First-principles data

Compound, Space group, System, Method, Remark, Result, expt.
Cs2MgSnTe4, "I-42m, #121", -, r²SCAN+rVV10, -, "lattice contribution to the thermal conductivity at 300 K, maximized over direction (Boltzmann equation, r2SCAN functional) 1.52 W m-1 K-1; increase in lattice thermal conductivity on isotopic purification at 300 K (dispersion-corrected r2SCAN) 1.7 %", -
Ba3Sn2, "P4/mbm, #127", temperature: 300, r²SCAN, "without scattering by electrons or spins; metallic, and in good metals electrons carry most of the heat; the lattice part leaves out scattering by electrons, so may be too high", "lattice contribution to the thermal conductivity at 300 K, maximized over direction (Boltzmann equation, r2SCAN functional) 0.89 W m-1 K-1; lattice contribution to the thermal conductivity at 300 K (directional average, single isotope per element, r2SCAN + BTE) 0.89 W m-1 K-1; κL along a at 300 K (BTE, r2SCAN) 0.89 W m-1 K-1; lattice thermal cond. κ_latt ∥ b (T = 300 K, r2SCAN, Boltzmann eq.) 0.89 W m-1 K-1; lattice contribution to the c-axis thermal conductivity at 300 K from Boltzmann transport theory at the r2SCAN level 0.87 W m-1 K-1", -
diamond cubic Si, Fd-3m, temperature: 300, r²SCAN, -, "lattice contribution to the thermal conductivity at 300 K, maximized over direction (Boltzmann equation, r2SCAN functional) 163.08 W m-1 K-1; lattice contribution to the thermal conductivity at 300 K (directional average, single isotope per element, r2SCAN + BTE) 173.07 W m-1 K-1; r2SCAN BTE 4ph share of heat-carrying phonon scattering at T = 300 K 7.0 %; thermal-conductivity-weighted median phonon mean free path at 300 K from r2SCAN BTE calculations 466.7 nm; κL along a at 300 K (BTE, r2SCAN) 163.08 W m-1 K-1; lattice thermal cond. κ_latt ∥ b (T = 300 K, r2SCAN, Boltzmann eq.) 163.08 W m-1 K-1", thermal conductivity 150 W/(m K) (bulk)
calcium ferrite-type CaAl2O4, -, -, r²SCAN, -, "lattice contribution to the thermal conductivity at 300 K, maximized over direction (Boltzmann equation, r2SCAN functional) 22.21 W m-1 K-1", -
La4O4SeS2, "Amm2, #38", -, r²SCAN, -, "lattice contribution to the thermal conductivity at 300 K, maximized over direction (Boltzmann equation, r2SCAN functional) 8.04 W m-1 K-1", -
MgSeO3, "R-3, #148", -, r²SCAN, -, "lattice contribution to the thermal conductivity at 300 K, maximized over direction (Boltzmann equation, r2SCAN functional) 3.18 W m-1 K-1", -
ordered Ga0.25Al0.75N, "Pm, #6", -, r²SCAN, -, "lattice contribution to the thermal conductivity at 300 K, maximized over direction (Boltzmann equation, r2SCAN functional) 174.74 W m-1 K-1", -
α-SrSi2, -, temperature: 300, r²SCAN, without scattering by electrons, "lattice contribution to the thermal conductivity at 300 K, maximized over direction (Boltzmann equation, r2SCAN functional) 3.09 W m-1 K-1; lattice contribution to the thermal conductivity at 300 K (directional average, single isotope per element, r2SCAN + BTE) 3.11 W m-1 K-1; κL along a at 300 K (BTE, r2SCAN) 3.09 W m-1 K-1; lattice thermal cond. κ_latt ∥ b (T = 300 K, r2SCAN, Boltzmann eq.) 3.09 W m-1 K-1; lattice contribution to the c-axis thermal conductivity at 300 K from Boltzmann transport theory at the r2SCAN level 3.09 W m-1 K-1", "thermal conductivity 5.1 W/(m K) (polycrystal, 295 K, less the electrons' part, heat-pulse method)"